PET-OMat-S (machine-learned potential) predicts that Sc2S [P4/nmm] (remark: without LO-TO splitting) has a highest-frequency Γ mode without LO–TO splitting of 354 1/cm.
HSE predicts that AgAuCl6 [R-3] has a ΔHf of -0.15 eV atom⁻¹.
r²SCAN gives Mg3La [P63/mmc] an atomic volume of 27.6 Å³ per atom. In experiments on Mg3La (Fm-3m), the volume is 26.29 Å³/atom (diffraction).
GGA-PBEsol predicts that Zn4MgSe3Te2 [R3m] (ε_biax = -1% in the (0001) plane) has a strain-induced change in total energy of 1.666 meV atom⁻¹ and a mean biaxial stress (tension positive) of -1.066 GPa.
GGA-PBEsol gives SnGe7C4 [P3m1] (+0.5% uniaxial strain along [11-20]) (remark: without LO-TO splitting) a highest-frequency Γ mode without LO–TO splitting of 662 1/cm.
r²SCAN gives MgYIr2Ga2 [P-3m1] (+2% biaxial strain in the (0001) plane) (remark: without LO-TO splitting) a highest-frequency Γ mode without LO–TO splitting of 280 1/cm.
BEEF-vdW gives Sr2PtAl [R3m] (+1% uniaxial strain along [11-20]) an atomic volume of 34.5 Å³ per atom.
DFT-LDA predicts that Sn2Cu [Pnnm] has a density of states N(E) averaged over approximately EF ± 0.2 eV of 0.383 states/eV per atom.
TASK predicts that Cd2MgS3 [I-4m2] (uniaxial [001] strain of +1%) has a computed minimum direct band gap of 3.291 eV.
r²SCAN gives Sn4CGe3 [Amm2] a lowest zone-center optical phonon frequency (negative if imaginary) of 32.44 1/cm.
GGA-PBEsol gives TaMo3C2N2 [P3m1] an a-axis length of 2.883 angstrom, a lattice parameter c of 11.40 angstrom, a ρ_calc of 10.54 g/cm^3 and a ⟨dNN⟩ of 2.172 angstrom.
HSE06+BSE gives TiHfMg2O6 [R3] (uniaxial [0001] strain of +1.5%) a binding energy of the lowest zero-momentum exciton of 1.197 eV, a lowest optically allowed excitonic transition energy of 4.404 eV and a n at 589 nm including e–h interaction of 2.181.
GFN1-xTB (tight binding) gives Bi3AlTe6 [R3m] an atomic volume of 28.3 Å³ per atom.
PET-OMAD-S (machine-learned potential) gives PtPd2K2Te4 [C2/m] a bulk modulus B0 of 19 GPa.
DFT-LDA gives AgAlSnS4 [I-4] an atomic volume of 22.1 Å³ per atom.
HSE gives SnAu2MgCa [I-4m2] (at the lattice parameters of SrMgAu2Sn) a computed band gap Eg of 0.00 eV.